DFT results

compound & symmetry & case & experiment & method & remark & result \\
\hline
ordered Ta0.25Nb0.75 & Fm-3m & - & - & DFT-PBE & doubtful: it includes the strain energy of another functional's geometry & alloy formation energy referenced to the Im-3m phases of niobium and tantalum 3.059 meV per atom \\
AlB3N4 & P-43m & - & - & WC & - & calculated lowest direct band-gap energy E_dir 3.492 eV \\
hcp rhenium & P63/mmc & - & - & DFT-PBE & - & density of states within about 0.2 eV of the Fermi energy 0.807 states/eV per atom \\
ordered CdS0.5Se0.5 & P-4m2 & - & - & GLLB-SC & - & effective mass of electrons 0.13 mₑ \\
delta-Al3Ni2 & P-3m1 & - & - & DFT (LDA) & - & cell volume per atom 13.1 Å³/atom \\
NiSi2 & Fm-3m & at 15 GPa & NiSi2 (Fm-3m) at ambient pressure: volume 13.17 Å³/atom (diffraction) & DFT-PBE & - & cell volume per atom 12.4 Å³/atom \\
AlIn2P3 & I-4m2 & - & - & DFT-PBEsol & - & cell parameter a 4.056 Å; c-axis length 17.21 Å; density 4.098 g/cm³; average nearest-neighbor distance 2.461 Å \\
SnPbBeSe3 & P3m1 & - & - & PET-OMAD-S (machine-learned potential) & - & E_form -0.37 eV/atom \\
hcp Ru & P63/mmc & at 9 GPa & Ru (P63/mmc) at ambient pressure: volume 13.57 Å³/atom (diffraction) & GFN1-xTB (tight binding) & - & cell volume per atom 13.5 Å³/atom \\
Ni3Mg2B & R-3m & at the lattice parameters of Mg2Ni3P & - & DFT-PBEsol & - & average nearest-neighbor distance 2.404 Å; average B-site bond length (6 nearest neighbors) 2.287 Å \\
CdAs2 & I4122 & -2.4% biaxial strain in the (001) plane & - & PET-OMat-S (machine-learned potential) & - & cell volume per atom 25.9 Å³/atom \\
wurtzite ZnS & P63mc & at 10 GPa & ZnS (P63mc) at ambient pressure: electron mass 0.28 m_e (experimental value quoted from Madelung's 1992 compilation) & DFT-PBEsol & - & effective mass of electrons 0.19 mₑ \\
ordered Ta0.5Nb0.5W & Pmmm & at the lattice parameters of TaW2Mo & - & DFT-PBEsol & - & average nearest-neighbor distance 2.743 Å; average Nb-site bond length (8 nearest neighbors) 2.750 Å \\
zinc-blende indium phosphide & F-43m & uniaxial strain ε = -1% along [111] & unstrained InP (zincblende, F-43m): highest zone-centre phonon 308.2 cm⁻¹ (4.2 K, quoted from earlier work) & PET-OMat-S+D3(BJ) (machine-learned potential) & without LO-TO splitting & top zone-centre optical mode 299 cm⁻¹ \\
cubic Laves phase lanthanum dialuminide & Fd-3m & - & C11 144 GPa & DFT-PBEsol & - & density of states within about 0.2 eV of the Fermi energy 0.641 states/eV per atom; arithmetic mean of the Voigt and Reuss shear moduli 48.64 GPa; VRH Young's modulus 119.0 GPa; elastic stiffness c11 146.6 GPa; elastic stiffness c12 34.38 GPa; elastic stiffness c44 44.22 GPa \\
ordered Ge0.125Si0.875 & P-4m2 & - & - & HSE06@PBE & - & calculated band gap E_g 1.07 eV \\
Mo3TaN4 & P-6m2 & - & - & MACE-MPA-0 (machine-learned potential) & - & elastic stiffness c44 160.7 GPa; Poisson's ratio (Voigt–Reuss–Hill average) 0.299; polycrystalline longitudinal elastic wave velocity v_l 7.733 km/s; polycrystalline shear wave velocity 4.137 km/s; Debye temperature from elastic constants 632.5 K \\
TiNbC & P3m1 & - & - & DFT-r2SCAN & - & cell volume per atom 13.5 Å³/atom \\
ordered W0.5Mo0.5GeSi & P4/mmm & - & - & DFT-PBEsol & - & elastic stiffness c33 450.2 GPa; elastic stiffness c44 182.4 GPa; intraband plasma frequency ω_p (isotropic average) 2.597 eV; Drude plasma frequency for light polarized in the basal plane 2.381 eV; Drude ħω_p (c-axis component) 2.983 eV; (ρλ)_avg over directions 46.29 10⁻¹⁶ Ω m² \\
bcc vanadium & - & ε_biax = +1% in the (001) plane, all other strains zero & unstrained V (bcc, Im-3m): electron–phonon coupling constant 0.6 & DFT-PBEsol & doubtful & electron-phonon coupling parameter 1.595 \\
cubic cadmium telluride & - & (001) in-plane biaxial strain of +1.2% & unstrained CdTe (F-43m): volume 34.01 Å³/atom (diffraction) & DFT-PBEsol & - & cell volume per atom 34.5 Å³/atom \\
Co2RuTa & P4/mmm & - & - & SevenNet-l3i5 (machine-learned potential) & - & compression modulus 221 GPa \\
Zr2CN & P4/mmm & - & - & DFT (LDA) & - & Debye temperature from elastic constants 736.4 K \\
trigonal magnesium antimonide & - & P = 3 GPa & Mg3Sb2 (P-3m1) at ambient pressure: volume 26.18 Å³/atom (diffraction) & DFT (LDA) & - & cell volume per atom 23.5 Å³/atom \\
ordered Hf0.5Ti0.5NiSn & P-4m2 & - & - & PET-OMAD-S (machine-learned potential) & - & polycrystalline shear wave velocity 2.757 km/s; Debye temperature from elastic constants 350.8 K \\
BN & F-43m & - & BN (hexagonal (layered), P63/mmc): smallest direct gap 6.42 eV (film, 300 K, photocurrent excitation spectroscopy) & WC & - & calculated lowest direct band-gap energy E_dir 8.839 eV \\
rutile-type silica & - & - & volume 7.77 Å³/atom (diffraction) & PET-MAD-S 1.6 (machine-learned potential) & - & cell volume per atom 7.8 Å³/atom \\
Zn2SrAs2 & P-3m1 & at the lattice parameters of SrZn2Sb2 & - & DFT-PBEsol & - & average nearest-neighbor distance 2.787 Å; average As-site bond length (4 nearest neighbors) 2.674 Å \\
ordered Si0.5Ge0.25Sn0.25 & P-4m2 & (001) in-plane biaxial strain of +2% & - & WC & - & cell volume per atom 25.1 Å³/atom \\
Pd2YSi2 & I4/mmm & - & - & MACE-MPA-0 (machine-learned potential) & - & cell volume per atom 17.2 Å³/atom \\
hcp Sc & P63/mmc & - & volume 25.00 Å³/atom (diffraction) & optB88-vdW & - & cell volume per atom 24.0 Å³/atom \\
RuMoNbC & P-6m2 & - & - & PET-MAD-S 1.6 (machine-learned potential) & without LO-TO splitting & top zone-centre optical mode 640 cm⁻¹ \\